We ran MACE-MPA-0 (machine-learned potential) on kesterite Cu<sub>2</sub>ZnSiS<sub>4</sub> and found that its volume is 18.4 Å³ per atom. In the lab, Cu2ZnSiS4 (Pmn21) shows a volume of 18.26 Å³/atom (296 K, diffraction).
When ReMo3S8 [Pmm2] is calculated with rVV10, the volume is 18.5 Å³ per atom.
We ran DFT-LDA on CuBiSCl2 [Cmcm] and found that its volume is 20.2 Å³ per atom. When it is measured, the volume is 21.81 Å³/atom (diffraction).
We ran GGA-PBE on Si2GeSn [R3m] and found that its volume is 24.9 Å³ per atom.
When Cd<sub>4</sub>SSe<sub>2</sub>Te [P3m1, #156] is calculated with GGA-PBEsol, the volume is 28.7 Å³ per atom.
We ran MACE-MPA-0 (machine-learned potential) on BiAlO3 [R3m] (-1.2% biaxial strain in the (0001) plane) and found that its volume is 11.5 Å³ per atom.
We ran GGA-PBE on CsCl-type YRh and found that its volume is 20.2 Å³ per atom. As measured, it has a volume of 19.77 Å³/atom (diffraction).
We ran GGA-PBEsol on antifluorite Mg<sub>2</sub>Ge [Fm-3m, #225] and found that its volume is 21.4 Å³ per atom.
When Pb<sub>2</sub>Cd<sub>3</sub>ZnSe<sub>6</sub> [P4/mmm, #123] (at 1.5 GPa) is calculated with GGA-PBEsol, the volume is 23.3 Å³ per atom.
We ran GGA-PBEsol on TiSi<sub>2</sub>O<sub>6</sub> [C222, #21] and found that its volume is 15.8 Å³ per atom.
When Ni<sub>4</sub>GeSi<sub>3</sub> [Pm, #6] (-1.2% biaxial strain in the (001) plane) is calculated with PET-OMat-S (machine-learned potential), the volume is 12.4 Å³ per atom.
We ran GGA-PBE on GeSi<sub>5</sub>C<sub>6</sub> [P31m, #157] (+1% biaxial strain in the (10-10) plane) and found that its volume is 11.0 Å³ per atom.
When Hg<sub>2</sub>Zn<sub>5</sub>STe<sub>6</sub> [R3m, #160] is calculated with GGA-PBE, the volume is 30.1 Å³ per atom.
We ran GGA-PBEsol on Pb<sub>2</sub>SiGe<sub>3</sub> [Cm, #8] and found that its volume is 27.7 Å³ per atom.
We ran r²SCAN on CdSnO<sub>2</sub> [P2<sub>1</sub>/m, #11] (at 4 GPa) and found that its volume is 16.2 Å³ per atom.
We ran GGA-PBEsol on Zn<sub>5</sub>Ga [P-6m2, #187] and found that its volume is 14.7 Å³ per atom.
We ran SevenNet-l3i5+D3(BJ) (machine-learned potential) on WMoSe4 [P-6m2] (+2% biaxial strain in the (0001) plane) and found that its volume is 20.6 Å³ per atom.
When Se [P3<sub>1</sub>21, #152] is calculated with GGA-PBE (remark: doubtful: it relaxed to a cell whose proportions differ from the given one's by over 8%), the volume is 29.6 Å³ per atom. As measured, it has a volume of 27.10 Å³/atom (diffraction).
When MoCrS<sub>4</sub> [P-6m2, #187] (+1.2% biaxial strain in the (0001) plane) is calculated with DFT-LDA, the volume is 16.2 Å³ per atom.
We ran r²SCAN on MoWO6 [P4mm] and found that its volume is 14.1 Å³ per atom.
We ran PET-MAD-S 1.6+D3(BJ) (machine-learned potential) on GaAl<sub>2</sub>F<sub>9</sub> [P4/mmm, #123] and found that its volume is 12.2 Å³ per atom.
We ran rVV10 on SnGeSb<sub>4</sub>Te<sub>8</sub> [R-3m, #166] (+1.6% uniaxial strain along [11-20]) and found that its volume is 33.5 Å³ per atom.
When Cd2Hg2SeSTe2 [Pmm2] is calculated with DFT-LDA, the volume is 29.6 Å³ per atom.
When FeGa<sub>3</sub> [P4<sub>2</sub>/mnm, #136] (-1% biaxial strain in the (001) plane) is calculated with r²SCAN, the volume is 15.4 Å³ per atom. Experimentally, unstrained FeGa3 (P42/mnm) has a volume of 16.07 Å³/atom (diffraction).